Calculated properties

Crystal & Symmetry & Case & Theory & Volume per atom [Å³ per atom] & expt. \\
\hline
In3Al3Sb2As4 & #156 & under an applied pressure of 3 GPa & PBEsol & 26.3 & - \\
Ni3Sb & P63/mmc & - & PBEsol & 12.4 & Ni3Sb (Pmmn): volume = 13.02 Å³/atom (diffraction) \\